Computed values

Sr2HfRuO6 (space group I4/m) was studied in LDA, where its density of states within about 0.2 eV of the Fermi energy equals 0.347 states/eV per atom, its spin polarization near the Fermi level equals -54.39 % and its highest spin moment of any atom equals 1.131 Bohr magnetons.
MnBaSb₂ (space group I4/mmm) was studied in PBEsol (remark: not the ground state), where its density of states within about 0.2 eV of the Fermi energy equals 0.809 states/eV per atom, its spin polarization near the Fermi level equals -21.11 % and its highest spin moment of any atom equals 3.792 Bohr magnetons. Experimentally, it has an ordered moment of 3.95 μB (for Mn, at 4 K, by neutron diffraction, on a single crystal).
FeCo (space group Cmmm) was studied in PBE, where its density of states within about 0.2 eV of the Fermi energy equals 0.811 states/eV per atom, its spin polarization near the Fermi level equals -64.26 % and its highest spin moment of any atom equals 2.564 Bohr magnetons. Experiment gives Fe0.5Co0.5 (alloy) an ordered moment of 2.9 μB (for Fe, neutron diffraction).
A sheet of VTe2 (+1% biaxial strain in its plane) was studied in LDA (remark: doubtful), where its density of states within about 0.2 eV of the Fermi energy equals 0.851 states/eV per atom and its highest spin moment of any atom equals 0.201 Bohr magnetons.
ordered Sn₀.₁Si₀.₄Ge₀.₅ (space group R3m) (uniaxially strained by +1.6% along [0001]) was studied in PBEsol, where its density of states within about 0.2 eV of the Fermi energy equals 0.084 states/eV per atom, its total energy per atom referenced to zero strain equals 2.392 meV/atom and its stress along the uniaxial loading direction (positive for tension) equals 2.163 GPa.
TiPS3 (space group R-3) (+2% biaxial strain in the (0001) plane, other dimensions held) was studied in LDA, where its density of states within about 0.2 eV of the Fermi energy equals 0.541 states/eV per atom, its spin polarization near the Fermi level equals 8.69 % and its highest spin moment of any atom equals 0.382 Bohr magnetons.
TaWSe₂Te₂ (space group P6̄m2) was studied in PBE, where its density of states within about 0.2 eV of the Fermi energy equals 0.510 states/eV per atom.
Within PBEsol, InBSb₂ (space group P4̄m2) (uniaxial strain ∥ [001]: +3%, transverse dimensions constant) (remark: doubtful) is found to have a density of states within about 0.2 eV of the Fermi energy of 0.169 states/eV per atom.
Within PBEsol, a two-dimensional structure of VOBr (biaxial in-plane strain ε = +1%) is found to have a density of states within about 0.2 eV of the Fermi energy of 0.788 states/eV per atom, a spin polarization near the Fermi level of 99.10 %, a highest spin moment of any atom of 1.489 Bohr magnetons, a total energy per atom referenced to zero strain of 2.115 meV/atom and a mean in-plane 2D stress (positive = tensile) of 1.596 N/m.
Within PBEsol, CdSnTe₂ (space group R3̄m) (under +2.25% shear between [0001] and [112̄0]) is found to have a density of states within about 0.2 eV of the Fermi energy of 0.273 states/eV per atom, an average electron speed at the Fermi level of 6.540 10⁵ m/s, a total energy per atom referenced to zero strain of 1.195 meV/atom and a shear stress σs of 0.590 GPa.
HgPbSe₂ (space group P6̄m2) was studied in LDA (remark: doubtful), where its density of states within about 0.2 eV of the Fermi energy equals 0.171 states/eV per atom.
NiAg₂PtSi₄ (space group Pm) (fixed PtPd₂NiSi₄ cell) was studied in PBE, where its density of states within about 0.2 eV of the Fermi energy equals 0.378 states/eV per atom.
TiHfN (space group Pmn2₁) (uniaxially strained by -0.8% along [010]) was studied in r²SCAN, where its density of states within about 0.2 eV of the Fermi energy equals 0.433 states/eV per atom, its total energy per atom referenced to zero strain equals 0.315 meV/atom and its stress along the uniaxial loading direction (positive for tension) equals -1.081 GPa.
Within revPBE, NiCoSi₂ (space group P2₁) (uniaxially strained by -2% along [100]) is found to have a density of states within about 0.2 eV of the Fermi energy of 0.399 states/eV per atom.
Cd₂OTe (space group P3m1) was studied in RPBE, where its density of states within about 0.2 eV of the Fermi energy equals 0.242 states/eV per atom and its average electron speed at the Fermi level equals 3.235 10⁵ m/s.
Within PBE, InGaS2 (space group P4/mmm) is found to have a density of states within about 0.2 eV of the Fermi energy of 0.386 states/eV per atom, a shear modulus (VRH average) of 23.68 GPa, a modulus of elasticity (Hill average) of 62.88 GPa, an elastic stiffness constant C11 of 94.07 GPa, an elastic stiffness constant C12 of 46.65 GPa and an elastic stiffness constant C13 of 38.23 GPa.
Within optB88-vdW, C15 Co₂Hf is found to have a density of states within about 0.2 eV of the Fermi energy of 1.409 states/eV per atom, a spin polarization near the Fermi level of -5.22 % and a highest spin moment of any atom of 0.307 Bohr magnetons.
Within r²SCAN, BiMnMg (space group F4̄3m) is found to have a density of states within about 0.2 eV of the Fermi energy of 0.385 states/eV per atom, an average electron speed at the Fermi level of 4.310 10⁵ m/s, a spin polarization near the Fermi level of -46.94 % and a highest spin moment of any atom of 4.012 Bohr magnetons.
Within PBE, bcc W (remark: doubtful) is found to have a density of states within about 0.2 eV of the Fermi energy of 0.463 states/eV per atom.
Within PW91, Pt₂Co₃Fe₅ (space group P4/mmm) ((001) plane strained biaxially by -3%) is found to have a density of states within about 0.2 eV of the Fermi energy of 0.741 states/eV per atom, a spin polarization near the Fermi level of -55.07 % and a highest spin moment of any atom of 2.935 Bohr magnetons.
Within PBEsol, Ti₂ZrN₃ (space group P3̄m1) is found to have a density of states within about 0.2 eV of the Fermi energy of 0.358 states/eV per atom.
Within GFN1-xTB (tight binding), NbMoS3Se (space group P3m1) (at 4.5 GPa) is found to have a density of states within about 0.2 eV of the Fermi energy of 0.749 states/eV per atom.
TeO₂Se (space group P4/mmm) was studied in PBEsol+U, where its density of states within about 0.2 eV of the Fermi energy equals 0.769 states/eV per atom and its average electron speed at the Fermi level equals 3.619 10⁵ m/s.
TaNbP2 (space group Pmm2) (-1% biaxial strain in the (010) plane) was studied in r²SCAN, where its density of states within about 0.2 eV of the Fermi energy equals 0.096 states/eV per atom, its total energy per atom referenced to zero strain equals 3.588 meV/atom and its average in-plane stress (σxx + σyy)/2 (tensile > 0) equals -3.510 GPa.